At the CHGNet 0.3.0 (machine-learned potential) level, MoTi2ZrN4 (R3m, rhombohedral) shows a V/N of 10.4 A^3/atom. At the r2SCAN+D3(BJ) level, Ga3PSb2 (P3m1, trigonal) (pressure: 3 GPa) shows a V/N of 24.4 A^3/atom. According to LDA, AgRbF3 (Pm-3m, cubic) (-0.5% uniaxial deformation along [111]) has a V/N of 15.4 A^3/atom. As measured, unstrained AgRbF3 (I4/mcm) has a volume of 16.94 Å³/atom (diffraction). According to LDA, TlPbI3 (Cmcm) has a V/N of 37.7 A^3/atom. Experimentally, TlPbI3 (Cmcm) has a volume of 40.81 Å³/atom (diffraction). According to PBEsol+U, TiHfSr2O6 (I4/m, tetragonal) ((110) biaxial strain, ε = +2%) has a V/N of 13.1 A^3/atom. According to revPBE+D3(BJ), zinc germanium nitride (ZnGeN2) (P3m1, trigonal) has a V/N of 11.8 A^3/atom. Experimentally, ZnGeN2 (Pna21) has a volume of 11.40 Å³/atom (diffraction). According to GGA-PBEsol, LiTlI2 (P4/mmm, tetragonal) has a V/N of 31.6 A^3/atom. At the LDA level, Ge2SSe3 (P3m1) shows a V/N of 20.9 A^3/atom. At the PBE+D3(BJ) level, ordered WS1.5Se0.5 (Cm, monoclinic) shows a V/N of 18.0 A^3/atom. According to GGA-PBEsol, indium(I) iodide (InI) (Cmcm, orthorhombic) has a V/N of 34.7 A^3/atom. Experiment gives it a volume of 37.35 Å³/atom (diffraction). According to PBE+D3(BJ), γ-In2S3 (P-3m1) has a V/N of 22.5 A^3/atom. Experimentally, In2S3 (R-3c) has a volume of 21.83 Å³/atom (diffraction). At the vdW-DF2 level, MnNi (R-3m, rhombohedral) (remark: doubtful: it relaxed to a cell whose proportions differ from the given one's by over 8%) shows a V/N of 13.4 A^3/atom. In the lab, MnNi (P4/mmm) shows a volume of 11.89 Å³/atom (diffraction). According to GGA-PBE, NbHfC2 (R-3m, rhombohedral) has a V/N of 11.9 A^3/atom. According to GGA-PBEsol, gallium phosphide (GaP) ((110) biaxial strain, ε = -1%) has a V/N of 19.8 A^3/atom. In experiments on unstrained GaP (F-43m), the volume is 20.24 Å³/atom (diffraction). According to GGA-PBE, Cr4MgTe8 (R-3m, rhombohedral) has a V/N of 27.2 A^3/atom. At the r²SCAN level, Sn2GeSiO8 (Cmm2, orthorhombic) shows a V/N of 10.2 A^3/atom. At the LDA level, ordered Al0.5In0.5Sb (P-4m2, tetragonal) (+1.5% uniaxial deformation along [001]) shows a V/N of 31.2 A^3/atom. According to SevenNet-0 (machine-learned potential), TaScBa2O6 (P4/mmm, tetragonal) has a V/N of 14.4 A^3/atom. According to rigid-ion Morse (force field), Ruddlesden–Popper Ti3Sr4O10 (-0.8% uniaxial deformation along [100]) has a V/N of 12.8 A^3/atom. At the GGA-PBEsol level, smithsonite (ZnCO3) (R-3c) shows a V/N of 9.3 A^3/atom. As measured, it has a volume of 9.39 Å³/atom (diffraction). According to GGA-PBEsol, ordered Ge0.75Si0.25 (P-4m2, tetragonal) (-1% uniaxial deformation along [001]) has a V/N of 22.1 A^3/atom. At the MACE-MPA-0 (machine-learned potential) level, Al2PSb (R3m) (at 8 GPa) shows a V/N of 22.5 A^3/atom. At the MACE-MPA-0 (machine-learned potential) level, In2Ge2O7 (Fd-3m) (-0.5% biaxial strain in the (110) plane) shows a V/N of 10.9 A^3/atom. Measurements on unstrained In2Ge2O7 (C2/m) find a volume of 12.73 Å³/atom (300 K, diffraction). According to SevenNet-0 (machine-learned potential), Ti (Fm-3m) has a V/N of 17.4 A^3/atom. As measured, Ti (P63/mmc) has a volume of 17.66 Å³/atom (diffraction).